formula, space group, case, theory, remark, V/N [Å3/atom], experiment
CoSeS, Pmn21, no spin, DFT (PBEsol), -, 15, -
Zn5In2S8, No. 119, uniaxial [110] strain of -1.6%, DFT (r2SCAN), -, 21, -
La2PdCuSi4, Amm2, -, MACE-MPA-0 (machine-learned potential), -, 19, -
AgMgPS2O2, No. 5, -, SG4, -, 18, -
Li3TaO4 (trilithium tantalate), No. 31, at p = 7.5 GPa, PET-MAD-S 1.6 (machine-learned potential), -, 10, "Li3TaO4 (C2/c) at ambient pressure: volume = 9.43 Å³/atom (293 K, diffraction)"
Mo5Ru3Ni2, No. 8, -, r2SCAN+rVV10, -, 14, -
Hf2GaN, P63/mmc, -, DFT (PBEsol), -, 15, -
Ta2SiSeTe, No. 156, -, r2SCAN+D3(BJ), -, 22, -
Sc3Sb2Te, C2/m, C2/m order, MACE-MPA-0 (machine-learned potential), -, 26, -
TaWMo4CuIr, No. 25, ε_biax = +3% in the (010) plane, DFT (r2SCAN), -, 16, -
LaCoZn3, No. 221, -, DFT (r2SCAN), -, 19, -
AsSe, P21/c, -1% uniaxial strain along [010], rev-vdW-DF2, -, 26, unstrained AsSe (P21/c): volume = 26.65 Å³/atom (diffraction)
ordered La2GeS0.5Se0.5, No. 65, -, MACE-MPA-0 (machine-learned potential), -, 29, -
Ca2CoNi3, C2/m, -, SevenNet-0 (machine-learned potential), -, 15, -
NbSn2, No. 70, -, DFT (r2SCAN), -, 23, volume = 22.12 Å³/atom (diffraction)
rock-salt cadmium(II) sulfide, -, at p = 7.5 GPa, WC, -, 18, CdS (F-43m) at ambient pressure: volume = 24.81 Å³/atom (diffraction)
Mg2SnSe4, No. 121, -, WC, -, 28, -
Ge3Si4C3, No. 160, -, DFT (r2SCAN), -, 15, -
HfFePd6, No. 123, -, PET-OMat-S (machine-learned potential), not the ground state, 15, -
AuTlBr4, No. 12, -, r2SCAN+rVV10, -, 33, -
B7As3Sb4, No. 146, -, PET-MAD-S 1.6 (machine-learned potential), -, 16, -
ordered Ta0.5Nb0.5MnNi2, No. 123, uniaxial [001] strain of -1%, MACE-MPA-0 (machine-learned potential), -, 13, -
PdPtSi2, No. 26, -, hybrid DFT (HSE06), -, 15, -
Nb3Ru4Sn, No. 166, -, DFT (PBEsol), -, 16, -